{"compound": "rhombohedral Ac2SH4", "space_group": "R-3m", "method": "TASK", "theoretical widest gap near the Fermi level [eV]": 3.955, "theoretical gap between filled and empty levels [eV]": 3.955}
{"compound": "WMoS2Se2", "system": "Sb atom occupying a Se lattice site (next to 2 Mo and 1 W) in a sheet, on 1 of 12 sublattice sites", "method": "vdW-DF2", "theoretical widest gap near the Fermi level [eV]": 1.181, "theoretical gap between filled and empty levels [eV]": 0.000}
{"compound": "chalcopyrite copper aluminum disulfide", "space_group": "I-42d", "system": "P atom occupying an Al lattice site, on 1 of 8 sublattice sites", "method": "DD-RSH-CAM", "theoretical widest gap near the Fermi level [eV]": 2.240, "theoretical gap between filled and empty levels [eV]": 2.240, "expt.": "undoped CuAlS2 (chalcopyrite, I-42d): band gap 3.5 eV"}
{"compound": "orthorhombic CaLu2O4", "space_group": "Cmcm", "system": "Y atom occupying a Ca lattice site, on 1 of 4 sublattice sites", "method": "r2SCAN", "theoretical widest gap near the Fermi level [eV]": 3.224, "theoretical gap between filled and empty levels [eV]": 0.000}
{"compound": "orthorhombic tungsten trioxide", "space_group": "P2_12_12_1", "system": "Mo atom occupying a W lattice site, on 1 of 8 sublattice sites", "method": "PBEsol", "remark": "doubtful: the cells may differ in a second way, such as a distortion that only some of them made, so their differences needn't come from the stated change", "theoretical widest gap near the Fermi level [eV]": 1.421, "theoretical gap between filled and empty levels [eV]": 1.421, "expt.": "undoped WO3 (γ, monoclinic I): band gap 2.6 eV (298 K)"}
{"compound": "rhombohedral ZnIn2MnO6", "space_group": "R3", "system": "Si atom occupying an In lattice site (site 1 of 2), on 1 of 8 sublattice sites", "method": "r2SCAN", "theoretical widest gap near the Fermi level [eV]": 1.840, "theoretical gap between filled and empty levels [eV]": 0.000}
{"compound": "orthorhombic Ga3AlAs2Sb2", "space_group": "Cmm2", "system": "neutral Ga antisite on the Al site, supercell of 32 atoms", "method": "HSE06", "theoretical widest gap near the Fermi level [eV]": 0.772, "theoretical gap between filled and empty levels [eV]": 0.772}
{"compound": "monoclinic Tl2CuAsO4", "space_group": "P2_1", "system": "neutral vacancy on the Tl sublattice (4-fold site), supercell of 32 atoms", "method": "DD-RSH-CAM", "remark": "doubtful", "theoretical widest gap near the Fermi level [eV]": 1.994}
{"compound": "tetragonal In4PAsSb2", "space_group": "I-42m", "method": "HSE06", "theoretical widest gap near the Fermi level [eV]": 0.281, "theoretical gap between filled and empty levels [eV]": 0.281}
{"compound": "KBrF4", "space_group": "I4/mcm", "system": "Ba substituting for K, 1 in 4", "method": "r2SCAN50", "theoretical widest gap near the Fermi level [eV]": 3.093, "theoretical gap between filled and empty levels [eV]": 0.000, "net spin moment of the cell [μB]": 1, "largest spin moment on one atom [μB]": 0.312}
{"compound": "orthorhombic ZnSiN2", "space_group": "Pna21", "system": "V substituting for Si, 1 in 8", "method": "HSE12", "theoretical widest gap near the Fermi level [eV]": 3.412, "theoretical gap between filled and empty levels [eV]": 3.412, "net spin moment of the cell [μB]": 1, "largest spin moment on one atom [μB]": 0.833}
{"compound": "ilmenite-type zinc metastannate", "system": "Cr atom occupying a Sn lattice site, on 1 of 8 sublattice sites", "method": "PBEsol", "remark": "doubtful", "theoretical widest gap near the Fermi level [eV]": 1.210, "expt.": "undoped ZnSnO3 (R-3): band gap 3.7 eV (powder, optical absorption)"}
{"compound": "Rb2Cu2TiTe4", "space_group": "C222", "system": "Sb substituting for Te, 1 in 16", "method": "HSE06", "theoretical widest gap near the Fermi level [eV]": 0.684, "theoretical gap between filled and empty levels [eV]": 0.610, "net spin moment of the cell [μB]": 1, "largest spin moment on one atom [μB]": 0.248}
{"compound": "NaLi2LaBi2", "space_group": "C2/m", "method": "HISS", "theoretical widest gap near the Fermi level [eV]": 0.575, "theoretical gap between filled and empty levels [eV]": 0.575}
{"compound": "tetragonal Sn3Si5Ge8", "space_group": "I-4", "system": "B atom occupying a Si lattice site (site 2 of 3), on 1 of 10 sublattice sites", "method": "HSE06", "theoretical widest gap near the Fermi level [eV]": 0.804, "theoretical gap between filled and empty levels [eV]": 0.000}
{"compound": "h-gallium telluride", "method": "HSE06", "theoretical widest gap near the Fermi level [eV]": 0.891, "theoretical gap between filled and empty levels [eV]": 0.891, "expt.": "GaTe (P63/mmc): smallest direct gap 1.45 eV (film, optical transmission)"}